Simulation summary

ScAsSe2Te, atomically thin sheet, constrained to the ScSbSe2Te lattice by SevenNet-0 (machine-learned potential) → lowest optical phonon frequency at Γ (imaginary shown as negative) 10.41 cm⁻¹
Ba2TiSnO6 [Pmm2], +0.8% strain applied along the [001] axis by rigid-ion Morse (force field) (remark: doubtful) → total energy per atom referenced to zero strain 0.463 meV per atom, uniaxial stress (+ tensile, − compressive) 1.370 GPa
In2GaAlN4 [P3m1], ordered P3m1 structure with 20% unlike-atom pairs by DFT-PBE → calculated bandgap 0.20 eV
Ta2Nb3N5 [P-6m2] by optB86b-vdW (remark: doubtful: it includes the strain energy of another functional's geometry) → E_form -1.38 eV per atom
Bi2Te3 [R-3m] by PBE+D3(BJ) → unit-cell edge length a 4.387 Å, c-axis lattice parameter 30.28 Å, theoretical density 7.905 g/cm3, ⟨dNN⟩ 3.103 Å, minimum distance from Te to its nearest neighbors 3.069 Å, longest Te–neighbour distance in the first coordination sphere 3.242 Å [lab value: a = 4.387, c = 30.498 Å (rhombohedral tetradymite, hexagonal setting, powder X-ray diffraction), density = 7.7 g/cm³ (300 K)]
Cd2Zr2P3Cl3 [C2/m] by r2SCAN+D3(BJ) → calculated minimum direct energy gap 1.045 eV
Ta3WSi2 [C2], [001]–[010] shear strain: +2.4% by DFT (r2SCAN) → electronic density of states near the Fermi level (within about 0.4 eV) 0.572 states/eV per atom, total energy per atom referenced to zero strain 3.582 meV per atom, tangential stress 3.063 GPa
rock-salt BaS, at 1 GPa by DFT (r2SCAN) → atomic volume 32.4 A^3/atom [lab value: BaS (Fm-3m) at ambient pressure: volume = 32.58 Å³/atom (diffraction)]
BiPSeTe2 [R3m] by PBE+D3(BJ) → isotropic shear modulus μ (Hill approximation) 28.79 GPa, Young's modulus (Voigt–Reuss–Hill average) 70.55 GPa, elastic constant C11 96.50 GPa, elastic constant C12 19.88 GPa, elastic constant C13 28.55 GPa, elastic constant C33 51.05 GPa
KAg2BN2 [I4/mmm] by DFT (LDA) → isotropic shear modulus μ (Hill approximation) 8.65 GPa, Young's modulus (Voigt–Reuss–Hill average) 25.19 GPa, elastic constant C11 104.1 GPa, elastic constant C12 83.76 GPa, elastic constant C13 88.08 GPa, elastic constant C33 149.8 GPa
ordered NiGe0.25Si0.75 [R3] by MACE-MPA-0 (machine-learned potential) → isotropic shear modulus μ (Hill approximation) 55.21 GPa, Young's modulus (Voigt–Reuss–Hill average) 149.8 GPa, elastic constant C11 264.8 GPa, elastic constant C12 131.6 GPa, elastic constant C13 137.2 GPa, elastic constant C33 230.1 GPa
Li4CoF7 [F-43m] by DFT-PBE (remark: doubtful) → total magnetic moment per atom 0.33 μB per atom
KPtS6I [P-31m] by DFT-PBEsol → theoretical density 3.736 g/cm3, ⟨dNN⟩ 2.533 Å, unit-cell edge length a 6.175 Å, c-axis lattice parameter 14.90 Å
NaCl-type SrSe by PBE+D3(BJ) (remark: without LO-TO splitting) → maximum zone-center phonon frequency (no LO-TO splitting) 138 cm⁻¹ [lab value: zone-centre TO phonon = 141 cm⁻¹]
HfSiP2Br2 [Pm], at 0.5 GPa by rev-vdW-DF2 → electronic density of states near the Fermi level (within about 0.2 eV) 0.196 states/eV per atom
YAuAs2 [P4/nmm] by DFT-PBE → calculated bandgap 0.00 eV
NiRu [Pmm2] by DFT-PBEsol → E_form 0.10 eV per atom
In2GaAlSe6 [P-6m2] by SevenNet-l3i5 (machine-learned potential) → atomic volume 25.6 A^3/atom
rock-salt LaN by PET-OMat-S (machine-learned potential) → isotropic shear modulus μ (Hill approximation) 65.03 GPa, Young's modulus (Voigt–Reuss–Hill average) 164.8 GPa, elastic constant C11 201.1 GPa, elastic constant C12 76.67 GPa, elastic constant C44 66.98 GPa, polycrystalline Poisson's ratio ν (Hill average) 0.267
La2LuAlO6 [C2/m], +1.6% strain applied along the [001] axis by PBE+D3 → calculated minimum direct energy gap 3.765 eV
GeBiInTe4 [I-4m2], at 6 GPa by DFT-PBEsol → atomic volume 29.0 A^3/atom
Y6ScAlN8 [C2/m], -2% strain applied along the [001] axis by DFT-PBEsol → total energy per atom referenced to zero strain 4.598 meV per atom, uniaxial stress (+ tensile, − compressive) -5.547 GPa
NiSi [P63/mmc], started as NiAs type by DFT (r2SCAN) → electronic density of states near the Fermi level (within about 0.2 eV) 0.395 states/eV per atom
AgFeO2 [Cmcm], +2% strain applied along the [100] axis by DFT-PBE (remark: doubtful) → uniaxial stress (+ tensile, − compressive) 2.688 GPa